DFT results

monoclinic In<sub>2</sub>GaAlP<sub>4</sub> (Cm, No. 8) by PET-MAD-S 1.6+D3(BJ) (machine-learned potential) => volume 22.5 Å³ per atom
monoclinic Ga<sub>6</sub>PAs<sub>2</sub>Sb<sub>3</sub> (Pm, No. 6) by r²SCAN+rVV10 => volume 25.0 Å³ per atom
orthorhombic Zr<sub>2</sub>MoRu<sub>3</sub>Si<sub>3</sub> (Amm2, No. 38) by PET-OMat-S (machine-learned potential) => volume 15.4 Å³ per atom
monoclinic Nb<sub>2</sub>Se<sub>3</sub> (P2<sub>1</sub>/m, No. 11), -1% isotropic strain within the (001) plane by DFT-r2SCAN => volume 20.3 Å³ per atom [experimental value: unstrained Nb2Se3 (P21/m): volume = 20.02 Å³/atom (diffraction)]
orthorhombic CaZn<sub>3</sub>O<sub>4</sub> (Amm2, No. 38) by MACE-MPA-0+D3(BJ) (machine-learned potential) => volume 13.9 Å³ per atom
orthorhombic CuTaS<sub>3</sub> (Pnma, No. 62), ε_[001] = -2.25%, uniaxial by DFT-PBEsol => volume 18.8 Å³ per atom [experimental value: unstrained CuTaS3 (Pnma): volume = 19.80 Å³/atom (diffraction)]
PtH4 (I41md), -1% biaxial strain in the (001) plane by DFT-PBEsol => volume 7.7 Å³ per atom
β-Ti<sub>3</sub>Au by DFT-r2SCAN => volume 16.5 Å³ per atom [experimental value: volume = 16.54 Å³/atom (diffraction)]
TiNbO4 (I-4m2), +0.75% uniaxial strain along [100] by DFT-PBE => volume 12.6 Å³ per atom
monoclinic Co<sub>3</sub>NiSi<sub>8</sub> (C2/m, No. 12), ε_[001] = -1.2%, uniaxial by r²SCAN+rVV10 => volume 12.5 Å³ per atom
PbTiO2Se (Pmm2) by DFT-PBE => volume 19.1 Å³ per atom
cubic Ti<sub>2</sub>AlS<sub>4</sub> (Fd-3m, No. 227), at a pressure of 9 GPa by GFN1-xTB (tight binding) => volume 15.8 Å³ per atom